Calculated properties

We ran hybrid DFT (HSE06) on Cd3ZnSe3Te [Cm] (under uniaxial strain of -0.75% in the [100] direction) and found that its cell volume per atom is 28.9 Å³/atom. When Ga5N4Sb [Imm2] (on the lattice of Ga5N4As) is calculated with DFT (r2SCAN), the lowest q = 0 optical phonon frequency ν_opt (minus sign if imaginary) is 62.36 cm⁻¹. We ran rVV10 on Sb4S2Te3Se [Pm] and found that its B_0 is 35 GPa. When NaSbSe2 [R-3m] (+1.5% biaxial strain parallel to (11-20)) is calculated with PET-OMat-S (machine-learned potential), the strain energy is 2.469 meV atom⁻¹ and the average in-plane stress (σ_xx + σ_yy)/2 (tensile > 0) is 0.968 GPa. When Cd3In3P3Se2S [Cm] (at 1.5 GPa) is calculated with DFT (r2SCAN), the theoretical lowest direct band-gap energy E_dir is 1.126 eV. When L10 iron platinum is calculated with hybrid DFT (HSE06), the D(E) averaged from about 0.2 eV below to about 0.2 eV above E_F is 0.425 states/eV per atom, the spin polarization near the Fermi level is -49.62 % and the maximum local spin moment is 3.515 Bohr magnetons. In the lab, it shows an ordered moment of 2.8 μB (for Fe, by neutron diffraction, on a bulk sample). We ran r2SCAN+SOC on Ti2AlC MAX phase [P63/mmc] and found that its D(E) averaged from about 0.2 eV below to about 0.2 eV above E_F is 0.323 states/eV per atom. When AgCuF6 [R-3] is calculated with SevenNet-0 (machine-learned potential), the G_H is 13.30 GPa, the isotropic Young's modulus in the Voigt–Reuss–Hill (VRH) scheme is 32.66 GPa, the second-order elastic constant C11 is 31.24 GPa, the second-order elastic constant C12 is 5.69 GPa, the second-order elastic constant C13 is 17.58 GPa and the second-order elastic constant C33 is 50.17 GPa. We ran DFT (PBEsol) on Cs2HgGeSe4 [I-4] and found that its B_0 is 22 GPa. When RbAg3Te2 [P-3m1] (-0.8% biaxial strain in the (0001) plane) is calculated with r2SCAN+D4 (remark: without LO-TO splitting), the highest Γ-point phonon frequency is 229 cm⁻¹. We ran DFT (r2SCAN) on In3Al2PSb4 [R3m] ((0001) biaxial strain, ε_∥ = +3%, ε_⊥ = 0) (remark: without LO-TO splitting) and found that its highest Γ-point phonon frequency is 402 cm⁻¹. We ran DFT-LDA on Ag3NiCu2Sn2 [Amm2] and found that its formation energy is 0.09 eV atom⁻¹. When Al5N2PAs2 [R3m] (at 4 GPa) is calculated with PET-OMAD-S+D3(BJ) (machine-learned potential), the cell volume per atom is 15.8 Å³/atom. When Rb2NaRhH6 [P-3m1] is calculated with DFT (PBEsol), the formation energy is -0.36 eV atom⁻¹. When Sn3S4Te2 [P-3m1] is calculated with r2SCAN+rVV10, the B_0 is 31 GPa. We ran hybrid DFT (HSE06) on NiRhCu8 [P2/m] and found that its transverse sound velocity v_t of the polycrystalline aggregate is 2.500 km s⁻¹ and its Θ_D (elastic) is 364.7 K.